Simulation summary

Compound	Symmetry	System	experiment	Method	Remark	Result
PbGeP2	P3m1	-	-	B3PW91	doubtful: the step to a band edge, which was taken from another method's bands, may not hold here	calculated E_gap 1.0 eV
orthorhombic GeSiO4	Cmmm	+2.25% shear strain between [001] and [100]	-	DFT-PBEsol	-	lowest zone-center optical phonon frequency (negative if imaginary) 178.7 cm^-1
monoclinic manganese tantalum fluoride MnTaF7	P21/m	-	-	PBE+U	-	largest single-site spin moment (m_max) 4.700 μB
cubic ruthenium silicide RuSi2	Fm-3m	on the lattice of CoSi2	-	DFT-PBEsol	without LO-TO splitting	highest phonon wavenumber at q = 0 (without LO–TO splitting) 401 cm^-1
zinc-blende GaAs	F-43m	-	shear modulus = 48.7 GPa, Young's modulus = 119 GPa (single crystal), C11 = 118 GPa (cubic, single crystal, 298 K), C12 = 53.72 GPa (β-ZnS type, single crystal, 298 K), C44 = 59.4 GPa (zincblende, single crystal, pure)	DFT-PBEsol	-	polycrystalline shear modulus in the Voigt-Reuss-Hill approximation 43.18 GPa; aggregate Young's modulus Y (VRH) 107.2 GPa; c11 109.3 GPa; c12 49.16 GPa; c44 55.03 GPa
epsilon-iron monosilicide	P213	at 6 GPa	-	MACE-MPA-0 (machine-learned potential)	-	volume per atom 10 A^3/atom
monoclinic BiSbAs2O8	Pm	-	-	rVV10	-	lowest zone-center optical phonon frequency (negative if imaginary) 36.59 cm^-1
trigonal CaH12O6I2	P321	on the lattice of CaH12O6Br2	-	DFT-PBEsol	-	calculated E_gap 3.8 eV
fluorite-type MgF2	Fm-3m	-	MgF2 (sellaite, P42/mnm): density = 3.1 g/cm³	DFT (r2SCAN)	-	ρ_calc 3.468 g cm⁻³; mean distance to the closest neighbouring atom 2.132 Å; cell parameter a 4.923 Å; ⟨d⟩ from the Mg site to its 8 NNs 2.132 Å
baddeleyite (zirconium oxide)	-	+1% biaxial strain in the (001) plane	unstrained ZrO2 (monoclinic, P21/c): band gap = 5.83 eV (direct)	BLYP	-	calculated E_gap 3.7 eV
orthorhombic hafnium niobium titanium silicide HfNbTi2Si4	Pmmm	-	-	DFT (r2SCAN)	-	mean density of states in a window of roughly ±0.2 eV centred on EF 0.518 states/eV per atom
orthorhombic tungsten molybdenum nitride WMoN2	Imm2	+2.4% biaxial strain in the (001) plane	-	PET-OMat-S (machine-learned potential)	-	strain energy Es 22.98 meV/atom; direction-averaged in-plane stress σip (positive for tension) 14.55 GPa
monoclinic Ga2B2N3P	Cm	-	-	DFT-PBE	-	volume per atom 10 A^3/atom
tetragonal NbZrGe2O8	I-4m2	-	-	r2SCAN+rVV10	-	volume per atom 12 A^3/atom
rutile NiF2	P42/mnm	-	shear modulus = 45.2 GPa (single crystal, Voigt-Reuss-Hill average of measured single-crystal constants), ordered moment = 2 μB (tetragonal, for Ni, 23 K), Poisson's ratio = 0.331 (rutile, 300 K, Hill average from single-crystal elastic constants, ultrasonic pulse), longitudinal speed of sound = 6.147 km/s (rutile, 300 K, isotropic Hill average from single-crystal elastic constants, ultrasonic pulse), transverse speed of sound = 3.088 km/s (rutile, 300 K, isotropic Hill average from single-crystal elastic constants, ultrasonic pulse)	DFT-PBEsol	-	polycrystalline shear modulus in the Voigt-Reuss-Hill approximation 41.45 GPa; aggregate Young's modulus Y (VRH) 112.1 GPa; largest single-site spin moment (m_max) 1.560 μB; ν (Hill average) 0.352; longitudinal wave velocity of the polycrystalline aggregate 6.074 km/s; speed of sound (shear waves, polycrystal) 2.901 km/s
brookite TiO2	Pbca	-	a = 5.138 Å (single crystal, 298 K, single-crystal X-ray diffraction, on the paper's own axes), density = 4.12 g/cm³ (brookite, X-ray)	DFT-PBE	-	cell parameter a 5.177 Å; unit-cell parameter b 9.264 Å; c-axis lattice parameter 5.506 Å; ρ_calc 4.017 g cm⁻³; mean distance to the closest neighbouring atom 1.888 Å
orthorhombic AuTe2I	Pmma	+3% biaxial strain in the (010) plane, other dimensions held	-	DFT-PBEsol	doubtful	mean density of states in a window of roughly ±0.2 eV centred on EF 0.120 states/eV per atom
indium gallium sulfide InGaS2	-	2D slab, +3% uniaxial strain in its plane, at right angles to a shortest lattice vector, other dimensions held	-	MS2	-	calculated Eg (direct) 2.158 eV
trigonal TiMoSeTe3	P3m1	-	-	rev-vdW-DF2	-	volume per atom 25 A^3/atom
trigonal GaAl3B2N6	P3m1	at 12 GPa	-	DFT-PBEsol	-	cell parameter a 2.906 Å; c-axis lattice parameter 14.28 Å; ρ_calc 4.075 g cm⁻³; mean distance to the closest neighbouring atom 1.703 Å; min. Al–1NN distance 1.808 Å; distance from Al to its farthest first-shell neighbor 1.864 Å
monoclinic silver bismuth oxide AgBiO2	C2/m	-1.2% uniaxial strain along [001]	-	DFT-PBEsol	-	cell parameter a 12.43 Å; unit-cell parameter b 3.555 Å; c-axis lattice parameter 6.533 Å; ρ_calc 8.108 g cm⁻³; mean distance to the closest neighbouring atom 2.067 Å; min. Ag–1NN distance 2.021 Å
trigonal SiGe	P3m1	-	Si0.5Ge0.5 (alloy, amorphous): optical gap = 1.45 eV (film, hydrogenated a-Si,Ge:H, about 50 at.% Ge, glow discharge, Tauc plot)	GW (G0W0@PBE)	-	calculated E_gap 0.8 eV
Mo2SSe3	-	sheet	-	DFT-PBE	doubtful	IP 5.3 eV
HfWO4	Cmmm	-1% biaxial strain in the (001) plane	-	DFT-PBE	-	mean density of states in a window of roughly ±0.2 eV centred on EF 0.768 states/eV per atom; strain energy Es 2.225 meV/atom; direction-averaged in-plane stress σip (positive for tension) -2.821 GPa
InS	C2/m	-	InS (orthorhombic, Pnnm): smallest direct gap = 2.58 eV (single crystal, 10 K, optical absorption)	hybrid DFT (HSE06)	-	calculated Eg (direct) 2.142 eV
orthorhombic GeVCSn	Pmm2	-	-	PET-MAD-S 1.6 (machine-learned potential)	-	volume per atom 18 A^3/atom
HfZrO4	Pmmn	+1.6% biaxial strain in the (001) plane	-	MACE-MPA-0 (machine-learned potential)	-	volume per atom 12 A^3/atom
orthorhombic niobium titanium silicide NbTi2Si6	C222	-	-	DFT-PBEsol	-	mean density of states in a window of roughly ±0.2 eV centred on EF 0.306 states/eV per atom
tetragonal Ga2NP	P-4m2	-3.6% uniaxial strain along [100]	-	PET-MAD-S 1.6 (machine-learned potential)	without LO-TO splitting	highest phonon wavenumber at q = 0 (without LO–TO splitting) 532 cm^-1
hexagonal scandium thallium sulfide ScTlS2	P63/mmc	+1% biaxial strain in the (10-10) plane	-	DFT-PBEsol	-	lowest zone-center optical phonon frequency (negative if imaginary) 33.05 cm^-1; average electronic part of the relative permittivity 9.301; long-wavelength refractive index n∞ averaged over polarisation directions 3.050
tetragonal PbSi4Ge5	I-4m2	-	-	DFT-PBEsol	-	ρ_calc 4.940 g cm⁻³; mean distance to the closest neighbouring atom 2.438 Å; cell parameter a 4.006 Å; c-axis lattice parameter 28.60 Å; ⟨d⟩ from the Pb site to its 4 NNs 2.648 Å
trigonal hafnium titanium tantalum silicide Hf4TiTa5Si6	P3	-	-	DFT-PBE	-	calculated E_gap 0.0 eV